{"formula": "TiVO4", "sg": "P-421m", "xc": "WC", "N(E) within ~0.4 eV of EF [states/eV per atom]": 0.379, "spin polarization near EF [%]": 86.90, "maximum spin magnetic moment on a single atom [Bohr magnetons]": 0.891}
{"formula": "K2NiF4-type Sr2SnO4", "sg": "I4/mmm, tetragonal", "case": "-1% biaxial strain in the (100) plane", "xc": "DFT (PBEsol)", "direction-averaged hole mass mh (harmonic mean) [m_e]": 1.322, "energy relative to the unstrained structure [meV per atom]": 2.812, "mean in-plane stress σ∥ (positive = tensile) [GPa]": -2.956}
{"formula": "LiZnN", "sg": "F-43m, cubic", "xc": "DFT (PBE)", "unit cell dimension a [Å]": 4.926, "calculated density [g/cc]": 4.798, "mean nearest-neighbor separation [Å]": 2.133, "observed": "a = 4.877 Å (fluorite type), density = 4.61 g/cm³ (antifluorite type)"}
{"formula": "K2Na2H4SeS3", "sg": "Cm, monoclinic", "case": "+6.75% shear strain between [100] and [010]", "xc": "r2SCAN meta-GGA", "electron effective mass m* [m_e]": 0.37}
{"formula": "CaLuAl4Ge4", "sg": "P2/m, monoclinic", "xc": "SevenNet-0 (machine-learned potential)", "volume [Å3/atom]": 21.1}
{"formula": "CsLiMoS4", "sg": "F-43m", "xc": "r2SCAN meta-GGA", "volume [Å3/atom]": 40.3}
{"formula": "WHfO4", "sg": "Cmmm, orthorhombic", "xc": "DFT-LDA", "N(E) within ~0.2 eV of EF [states/eV per atom]": 0.694}
{"formula": "stannite Cu2HgSiTe4", "sg": "I-42m, tetragonal", "xc": "DFT (PBE)", "heat of formation [eV/atom]": -0.05}
{"formula": "Ga3P2As", "sg": "P3m1, trigonal", "xc": "PET-OMAD-S (machine-learned potential)", "elastic modulus C44 [GPa]": 37.65, "VRH Poisson's ratio": 0.258, "hardness (Vickers, empirical estimate) [GPa]": 6.389, "longitudinal wave velocity of the polycrystalline aggregate [km/s]": 5.325, "transverse sound velocity vt of the polycrystalline aggregate [km/s]": 3.042, "θD from the mean sound velocity [K]": 365.1}
{"formula": "Sr3Ti2ZrO9", "sg": "P4/mmm", "xc": "rigid-ion Morse (force field)", "min. optical phonon freq. at Γ (imag. as negative) [1/cm]": 87.74}
{"formula": "TaMoS2Te2", "sg": "P3m1", "case": "at 1 GPa", "xc": "PBE+D3(BJ)", "volume [Å3/atom]": 20.7}
{"formula": "fluorite-type CoSi2", "sg": "Fm-3m", "xc": "DFT-LDA", "min. optical phonon freq. at Γ (imag. as negative) [1/cm]": 343.0}
{"formula": "LaYNb2O8", "sg": "C2", "xc": "DFT (PBE)", "remark": "doubtful: it includes the strain energy of another functional's geometry", "heat of formation [eV/atom]": -3.17}
{"formula": "10H-ZnS", "case": "+1.5% uniaxial strain along [11-20]", "xc": "DFT (PBEsol)", "volume [Å3/atom]": 19.3, "observed": "unstrained ZnS (10-layer polytype, P63mc): volume = 19.76 Å³/atom (diffraction)"}
{"formula": "ScSn2TaO6", "sg": "Pmm2, orthorhombic", "xc": "DFT (PBE)", "electron effective mass m* [m_e]": 0.37}
{"formula": "CdGeBi2", "sg": "P-4m2, tetragonal", "xc": "DFT (PBEsol)", "heat of formation [eV/atom]": 0.15}